Calculated properties

According to r²SCAN, Cd1 In2 S1 Se2 Te1 (P1) has a heat of formation of -0.69 eV/atom. According to HSE06, LaSc3InN5 (Imm2) (on the lattice of YSc3InN5) has a calculated smallest direct gap of 1.055 eV. At the GGA-PBEsol level, Cd3Hg2SeTe4 (R3m) (-1.6% biaxial strain in the (10-10) plane) shows a ΔE vs. the undeformed cell of 3.272 meV atom⁻¹ and an average in-plane stress (tensile positive) of -1.004 GPa. At the GFN1-xTB (tight binding) level, β-Si₃N₄ (pressure: 3 GPa) shows an atomic volume of 11.2 Å³ per atom. Experiment gives Si3N4 (P63/m) at ambient pressure a volume of 10.39 Å³/atom (200 K, diffraction). At the SevenNet-l3i5 (machine-learned potential) level, Ba1 La1 O6 Sc2 (Fm-3m) (remark: without LO-TO splitting) shows a highest optical phonon frequency at Γ of 745 1/cm. At the PBEsol+DMFT level, Fe1 V2 (P-3m1) shows a max. long-lived d moment (PM state) of 0.214 μ_B, an instantaneous d-shell moment (maximum over sites) of 1.871 μ_B and a quasiparticle mass enhancement of 1.295. At the HSE06+D3(BJ) level, Bi1 Br1 Ca1 S2 (C2/m) shows a calculated bandgap of 2.79 eV. According to r²SCAN+D3(BJ), Cl1 Se2 (C2/m) has a heat of formation of -0.17 eV/atom. At the rVV10 level, Ga2 S4 Zn1 (C2/m) shows a heat of formation of -0.77 eV/atom. At the r²SCAN level, Au2SnSb (R-3m) shows a calculated bandgap of 0.00 eV. According to PBEsol on HSE06 bands + spin-orbit coupling, ordered Cd₀.₅Zn₀.₅S (R3m) (remark: doubtful) has a μ_h in the basal plane at 300 K of 41.84 cm2/V·s, a μ_h along c at 300 K of 19.07 cm2/V·s, a μ_p (∥ stress, 300 K) of 19.07 cm2/V·s and an average μ_h normal to the stress axis at 300 K of 41.84 cm2/V·s. At the r²SCAN level, Hg4SSeTe2 (P3m1) shows an atomic volume of 31.6 Å³ per atom. According to PET-OMAD-S (machine-learned potential), In1 Sn1 Zn4 Zr6 (I4/mmm) has a bulk modulus B_0 of 105 GPa. According to HSE06, LaScC (Pmmn) (remark: doubtful: it includes the strain energy of another functional's geometry) has a heat of formation of -0.40 eV/atom. At the HISS+SOC level, Cl2 Cs2 I2 Sn1 (I4/mmm) shows an elastic-constant Debye temperature T_D of 121.4 K. At the r²SCAN level, Ca1 Ge2 O5 (P-1) (biaxial ε_∥ = +1%, (100) plane) (remark: without LO-TO splitting) shows a highest optical phonon frequency at Γ of 857 1/cm. According to MS2, BaSnSSe (Pmm2) has a calculated smallest direct gap of 0.507 eV. At the MS-PBEl level, MnNi3Ga2 (P-3m1) shows a net magnetic moment μ of 0.75 Bohr magnetons per atom. According to HSE06, In3 Rh4 Ti1 (P4/mmm) has an atomic volume of 15.9 Å³ per atom. At the GGA-PBEsol level, CsBiN (C2/m) shows a DOS near E_F (about ±0.2 eV) of 0.536 states/eV per atom, a Voigt–Reuss–Hill shear modulus of 5.67 GPa, a polycrystalline Young's modulus (Hill) of 14.43 GPa, a Hill-averaged Poisson ratio of 0.271, an isotropic aggregate V_P of 1.854 km s⁻¹ and a transverse wave speed c_T in a polycrystalline solid of 1.039 km s⁻¹. According to LDA, In1 Sb1 Sn1 (F-43m) has an atomic volume of 30.8 Å³ per atom. According to GGA-PBEsol, BaAg2SeTe (P3m1) (remark: without LO-TO splitting) has a highest optical phonon frequency at Γ of 144 1/cm. According to r²SCAN, Zn5Se3STe (Cm) (-1% biaxial strain in the (001) plane) has a maximum first-shell S–neighbour separation r_max of 2.378 Å and a lattice strain perpendicular to the (001) planes of 1.080 %. At the PET-OMAD-S (machine-learned potential) level, Y2NBi (P4/nmm) (+1% biaxial strain in the (110) plane) shows a ΔE vs. the undeformed cell of 2.465 meV atom⁻¹ and an average in-plane stress (tensile positive) of 1.691 GPa. According to GGA-PBEsol, SrPb4Se4S (Immm) (remark: doubtful) has a static dielectric constant κ of 80.3. At the PET-OMAD-S (machine-learned potential) level, Be1 Ca1 H1 Sb1 (P3m1) shows a C44 of 36.69 GPa, a Hill-averaged Poisson ratio of 0.226, an isotropic aggregate V_P of 4.891 km s⁻¹, a transverse wave speed c_T in a polycrystalline solid of 2.911 km s⁻¹ and an elastic-constant Debye temperature T_D of 375.4 K. According to HSE06, As2 Ge1 Te4 (R-3m) (biaxial ε_∥ = -1.2%, (0001) plane) has a calculated smallest direct gap of 0.576 eV. At the GGA-PBEsol level, S2 Sc2 Se1 (Immm) shows an atomic volume of 22.0 Å³ per atom. According to mTASK, B1 Li1 Mg1 O3 (P-1) has a calculated smallest direct gap of 8.393 eV. According to BLYP, Cu1 Ni1 Sr1 Zn1 (R3m) has a lowest zone-center optical phonon frequency (negative if imaginary) of 72.93 1/cm. According to GGA-PBEsol, Cs1 Te2 Y1 (P6₃/mmc) has a bulk modulus B_0 of 29 GPa. According to r²SCAN, MgCd6Se5Te2 (R3m) has an atomic volume of 30.3 Å³ per atom.